{"compound": "As1 Ga1", "system": "at p = 1 GPa", "experiment": "As1 Ga1 (F-43m) at ambient pressure: volume 22.59 Å³/atom (diffraction)", "method": "bond-order (force field)", "volume [Å³ per atom]": 22.4}
{"compound": "WAlB", "space_group": "Cmcm", "method": "LDA", "volume [Å³ per atom]": 11.3}
{"compound": "anti-rutile Ti2N", "system": "+3.6% (001) biaxial strain", "experiment": "unstrained Ti2N (P42/mnm): volume 12.37 Å³/atom (diffraction)", "method": "MACE-MPA-0 (machine-learned potential)", "volume [Å³ per atom]": 13.0}
{"compound": "gamma-CuCl", "experiment": "volume 19.90 Å³/atom (diffraction)", "method": "PBE", "volume [Å³ per atom]": 20.4}
{"compound": "SrAlSi", "space_group": "P-6m2", "method": "PBEsol", "volume [Å³ per atom]": 24.1}
{"compound": "L12 LaSn3", "space_group": "#221", "experiment": "volume 27.34 Å³/atom (diffraction)", "method": "PBEsol", "volume [Å³ per atom]": 26.6}
{"compound": "rock-salt ScN", "space_group": "Fm-3m", "experiment": "volume 11.46 Å³/atom (diffraction)", "method": "PW91", "volume [Å³ per atom]": 11.5}
{"compound": "Bi2 Ca1 Mg2", "space_group": "#164", "experiment": "volume 29.76 Å³/atom (diffraction)", "method": "PBEsol+D3(BJ)", "volume [Å³ per atom]": 28.4}
{"compound": "RbK3Cl4", "space_group": "Pm-3m", "method": "PET-OMAD-S (machine-learned potential)", "volume [Å³ per atom]": 31.7}
{"compound": "I4 K3 Rb1", "space_group": "#221", "method": "PET-OMAD-S (machine-learned potential)", "volume [Å³ per atom]": 44.4}
{"compound": "hexagonal La2O2S", "system": "+1.5% (0001) biaxial strain", "experiment": "unstrained La2O2S (P-3m1): volume 19.70 Å³/atom (diffraction)", "method": "r2SCAN", "volume [Å³ per atom]": 20.1}
{"compound": "Ga1 N2 Y1", "space_group": "#115", "system": "at p = 2.5 GPa", "method": "AM05", "volume [Å³ per atom]": 14.2}